| Crystal | Space group | System | Theory | Remark | Result | lab value |
|---|---|---|---|---|---|---|
| Ru2GaAl | P4/mmm | on the lattice of Co2GaAl | r2SCAN | - | DOS near E_F (about ±0.2 eV) 0.629 states/eV per atom; average electron speed at the Fermi level 5.512 10⁵ m/s; intraband plasma frequency ω_p (isotropic average) 8.436 eV; Drude plasma frequency for light polarized in the basal plane 8.474 eV; free-carrier plasma energy in the c direction 8.359 eV; directionally averaged resistivity–mean free path product 5.409 10⁻¹⁶ Ω m² | - |
| PdTa | P4/nmm, no. 129 | +1.5% biaxial strain in the (001) plane | PBEsol+SOC | - | DOS near E_F (about ±0.2 eV) 0.599 states/eV per atom; average electron speed at the Fermi level 4.148 10⁵ m/s | - |
| TaRb₂Cl₃F | Immm, no. 71 | - | HSE06 | - | DOS near E_F (about ±0.2 eV) 0.511 states/eV per atom | - |
| CsCl-type RuTi | - | -3% uniaxial strain along [111] | PBEsol | - | DOS near E_F (about ±0.2 eV) 0.253 states/eV per atom; average electron speed at the Fermi level 7.388 10⁵ m/s; total energy per atom referenced to zero strain 10.36 meV per atom; uniaxial stress σ (positive in tension) -8.064 GPa | - |
| SrCdIn2Ge | I4mm | - | r2SCAN+SOC | - | DOS near E_F (about ±0.2 eV) 0.291 states/eV per atom | - |
| β-MoGe2 | I4/mmm | - | WC | - | DOS near E_F (about ±0.2 eV) 0.263 states/eV per atom; average electron speed at the Fermi level 3.912 10⁵ m/s | - |
| Ag₂CuSr₃As₃ | R32, no. 155 | at 4 GPa | TM | - | DOS near E_F (about ±0.2 eV) 0.199 states/eV per atom | - |
| PdCoSi | F-43m, no. 216 | - | LDA | - | DOS near E_F (about ±0.2 eV) 0.623 states/eV per atom; average electron speed at the Fermi level 4.348 10⁵ m/s | - |
| AlZnNi₃Sr | P2/m, no. 10 | - | HSE12s+SOC | - | DOS near E_F (about ±0.2 eV) 0.406 states/eV per atom | - |
| AlIrRuMg | F-43m, no. 216 | - | HSE06 | - | DOS near E_F (about ±0.2 eV) 0.577 states/eV per atom; average electron speed at the Fermi level 7.267 10⁵ m/s; Voigt–Reuss–Hill shear modulus 101.0 GPa; Young's modulus (Voigt–Reuss–Hill average) 257.9 GPa; elastic stiffness c11 314.9 GPa; elastic stiffness c12 131.5 GPa | - |
| Ga₂AuPt₃Mg₄ | C2, no. 5 | +3% biaxial strain in the (001) plane, other dimensions held | WC | - | DOS near E_F (about ±0.2 eV) 0.326 states/eV per atom; total energy per atom referenced to zero strain 23.50 meV per atom; mean in-plane stress (negative in compression) 6.452 GPa | - |
| CdRh | P2₁3, no. 198 | on the lattice of RhSn | r2SCAN+rVV10 | - | DOS near E_F (about ±0.2 eV) 0.930 states/eV per atom | - |
| Ta2VSi2Ge | Cmmm | - | PBEsol | - | DOS near E_F (about ±0.2 eV) 0.542 states/eV per atom; intraband plasma frequency ω_p (isotropic average) 6.102 eV; directionally averaged resistivity–mean free path product 8.726 10⁻¹⁶ Ω m² | - |
| Rh₂Y₂Mg | Immm, no. 71 | at 6 GPa | HSE06 | - | DOS near E_F (about ±0.2 eV) 0.404 states/eV per atom | - |
| BaNbAuAs2 | I-4m2 | on the lattice of BaNbNiAs2 | r2SCAN-L | - | DOS near E_F (about ±0.2 eV) 0.878 states/eV per atom | - |
| ilmenite-type cobalt(II) titanate | - | - | PBEsol+SOC | - | DOS near E_F (about ±0.2 eV) 0.627 states/eV per atom; maximum site-projected spin moment 2.528 μ_B; maximum absolute m_orb over all atomic sites 0.164 μ_B | ordered moment = 3.08 μB (ilmenite, for Co, 1.5 K, neutron powder diffraction) |
| SnMo₃ | P4/mmm, no. 123 | on the lattice of Ta3Sn | AM05 | - | DOS near E_F (about ±0.2 eV) 1.183 states/eV per atom; average electron speed at the Fermi level 3.265 10⁵ m/s | - |
| Ga₂Cu₂ZrSc | P-6m2, no. 187 | on the lattice of YZrCu2Ga2 | PBEsol | - | DOS near E_F (about ±0.2 eV) 0.752 states/eV per atom; intraband plasma frequency ω_p (isotropic average) 2.950 eV; Drude plasma frequency for light polarized in the basal plane 2.896 eV; free-carrier plasma energy in the c direction 3.057 eV; directionally averaged resistivity–mean free path product 14.23 10⁻¹⁶ Ω m²; (ρλ)_ab 15.92 10⁻¹⁶ Ω m² | - |
| CuPt₇ | Fm-3m, no. 225 | - | PBEsol+SOC | doubtful | DOS near E_F (about ±0.2 eV) 1.206 states/eV per atom | - |
| SrRuGe3 | I4mm | - | rev-vdW-DF2 | - | DOS near E_F (about ±0.2 eV) 0.560 states/eV per atom | - |
| VCu₂TeS₃ | Cm, no. 8 | - | vdW-DF-cx | - | DOS near E_F (about ±0.2 eV) 0.555 states/eV per atom | - |
| VSb₄ | C2/c, no. 15 | - | r2SCAN | doubtful: it relaxed to a cell whose proportions differ from the given one's by over 8% | DOS near E_F (about ±0.2 eV) 0.178 states/eV per atom; spin polarisation of the electronic states near the Fermi level 29.15 %; maximum site-projected spin moment 2.520 μ_B | - |
| Ni₃Mo | P6₃/mmc, no. 194 | - | BEEF-vdW | - | DOS near E_F (about ±0.2 eV) 1.159 states/eV per atom | - |
| InBNAs | R3m, no. 160 | +3% shear strain between [1-100] and [0001] | r2SCAN | - | DOS near E_F (about ±0.2 eV) 0.028 states/eV per atom; total energy per atom referenced to zero strain 1.958 meV per atom; τ 1.388 GPa | - |
| Ti2PdTe3Se3 | R3 | on the lattice of PdPt2Te3Se3 | r2SCAN+rVV10 | - | DOS near E_F (about ±0.2 eV) 0.571 states/eV per atom | - |
| Heusler Co₂TiGe | - | - | mTASK | - | DOS near E_F (about ±0.2 eV) 0.179 states/eV per atom; average electron speed at the Fermi level 4.810 10⁵ m/s; spin polarisation of the electronic states near the Fermi level 99.50 %; maximum site-projected spin moment 1.306 μ_B | - |
| CuMoTi₂ | Fm-3m, no. 225 | - | LDA | - | DOS near E_F (about ±0.2 eV) 0.769 states/eV per atom; average electron speed at the Fermi level 3.734 10⁵ m/s | - |
| β-manganese monoboride | - | - | optB88-vdW | - | DOS near E_F (about ±0.2 eV) 0.579 states/eV per atom; spin polarisation of the electronic states near the Fermi level 34.31 %; maximum site-projected spin moment 1.898 μ_B | - |
| iron palladium | I4₁/amd, no. 141 | +1% biaxial strain in the (001) plane, other dimensions held | PBEsol | - | DOS near E_F (about ±0.2 eV) 1.053 states/eV per atom; average electron speed at the Fermi level 2.803 10⁵ m/s; spin polarisation of the electronic states near the Fermi level -73.43 %; maximum site-projected spin moment 2.978 μ_B; total energy per atom referenced to zero strain 3.433 meV per atom; mean in-plane stress (negative in compression) 4.007 GPa | unstrained FePd (CuAu (L1_0) type, ordered, P4/mmm): ordered moment = 2.9 μB (for Fe, extrapolated to 0 K, neutron diffraction and magnetization) |
| Ga₂ZnPd₂Sc | P-3m1, no. 164 | on the lattice of ScPd2AgGa2 | HSE06 | - | DOS near E_F (about ±0.2 eV) 0.410 states/eV per atom | - |
| Hg₄MgO₅ | I4/m, no. 87 | on the lattice of MgCd4O5 | N12 | - | DOS near E_F (about ±0.2 eV) 0.245 states/eV per atom | - |
| InLa₃Mg₂ | P4/mmm, no. 123 | - | HSE06 | doubtful: the average over energy may be far from the value at the Fermi level itself, and can even change the other way | DOS near E_F (about ±0.2 eV) 0.932 states/eV per atom | - |